DFT results

crystal	space group	case	method	remark	result	measured
IrNb	Pnma, #62	-	MACE-MPA-0 (machine-learned potential)	-	volume 16.2 Å³ per atom	IrNb (P4/mmm): volume = 15.66 Å³/atom (diffraction)
GaInNi$_6$N	F$\bar{4}$3m, #216	-	MACE-MPA-0 (machine-learned potential)	-	transverse speed of sound in a polycrystal 2.417 km/s; elastic Debye temperature 356.5 K	-
VW2Si6	C222	(001) surface, 6.4 Å film	TASK	-	work function 3.91 eV	-
AcCd2BiO6	R3	Au substituting for Cd (site 2 of 2), 1 in 6	r2SCAN meta-GGA	-	lattice constant c 15.60 Å; mean distance from the doped site to its 6 nearest neighbours 2.266 Å; change in volume per atom 1.312 %	-
YNiAl2	Cmmm	(100) surface, 4.2 Å film	r2SCAN meta-GGA	-	mean distance to the nearest neighbour 2.474 Å; distance between the film's outermost nuclei 2.574 Å; shortest distance between two atoms 2.344 Å	-
AlAuCa	P4/nmm, #129	-	r2SCAN+SOC	-	density of states within about 0.4 eV of the Fermi level 0.436 states/eV per atom	-
(100)-oriented FeRu$_3$Sc$_4$ surface	I4/mmm, #139	4.5 Å thick	DFT (PBEsol)	-	theoretical band gap 0.00 eV	-
Np$_4$AsP$_3$	Im$\bar{3}$m, #229	-	DFT (PBEsol)	doubtful: the cell and its end members may not have kept one structure	energy of mixing from NpAs and NpP in the Pm-3m structure 12.96 meV/atom	-
SnPdRh$_2$	I4/mmm, #139	V$_\text{Pd}^{0}$, 32-atom simulation cell	DFT-LDA	-	density of states within about 0.4 eV of the Fermi level 1.086 states/eV per atom	-
La3BiO6	R-3	Pr substituting for La, 1 in 12	DFT (PBEsol)	-	substitution energy 0.41 eV	-
IrSiTe	P21/c	-	WC	-	theoretical smallest direct gap 1.396 eV	-
Zr$_3$HfN$_2$	Cmmm, #65	H$_\text{i}^{0}$, 24-atom simulation cell	r2SCAN+SOC	-	density of states within about 0.4 eV of the Fermi level 0.390 states/eV per atom	-
ZrNb3N4	P-6m2	neutral Nb vacancy (site 1 of 2), 32-atom cell	DFT (PBEsol)	-	density of states within about 0.4 eV of the Fermi level 0.310 states/eV per atom	-
α-AlF3	R-3c	-	HSE06 hybrid DFT	-	lattice constant a 4.992 Å; lattice constant c 12.48 Å	a = 4.92, c = 12.48 Å (D0_14)
Co$_7$Ti$_4$Ge$_6$	Im$\bar{3}$m, #229	As$_\text{Co}$ (6-fold site), substitution level 1/14	WC	doubtful	net spin moment of the cell 0.000 μB	-
W$_2$Hf	P6$_3$/mmc, #194	Mn$_\text{W}$ (6-fold site), substitution level 1/24	r2SCAN meta-GGA	-	substitution energy 0.41 eV	-
(10$\bar{1}$0)-oriented Sn$_5$Mg surface	P$\bar{6}$2m, #189	9.8 Å thick	HSE06 hybrid DFT	-	density of states within about 0.2 eV of the Fermi level 0.412 states/eV per atom	-
NiBa$_2$P	R3m, #160	-	HSE06 hybrid DFT	-	density of states within about 0.2 eV of the Fermi level 0.539 states/eV per atom; mean Fermi velocity 4.102 10⁵ m/s	-
AlN	F$\bar{4}$3m, #216	Zn$_\text{Al}$, substitution level 1/27	r2SCAN meta-GGA	-	substitution energy 4.79 eV	-
(010)-oriented Ga$_4$InP$_4$As surface	Cm, #8	7.9 Å thick	HSE06 hybrid DFT	-	ionization energy 5.72 eV	-
CoIrNb	P6$_3$/mmc, #194	-	SevenNet-0 (machine-learned potential)	-	formation energy -0.29 eV per atom	-
ZnRu$_2$YLa	Cm, #8	Hf$_\text{Y}$, substitution level 1/6	HSE06 hybrid DFT	-	density of states within about 0.4 eV of the Fermi level 0.475 states/eV per atom	-
CeCuOTe	P4/nmm	-	r2SCAN meta-GGA	-	volume 19.9 Å³ per atom	-
(100)-oriented NiPt$_4$Fe$_4$ surface	I4/mmm, #139	8.1 Å thick	HSE06 hybrid DFT	-	work function 4.48 eV	-